Li2SnSe3 (Cc): theory against experiment

Volume. Measurements give 25.08 Å³/atom (173 K, diffraction). Calculations give 25.24 Å³/atom with r²SCAN+rVV10, 25.58 Å³/atom with optB86b-vdW, 25.76 Å³/atom with hybrid DFT (HSE06), 23.89 Å³/atom with HSE06+D3, 26.38 Å³/atom with DFT-PBE, 25.75 Å³/atom with DFT (r2SCAN) and 25.63 Å³/atom with r²SCANh.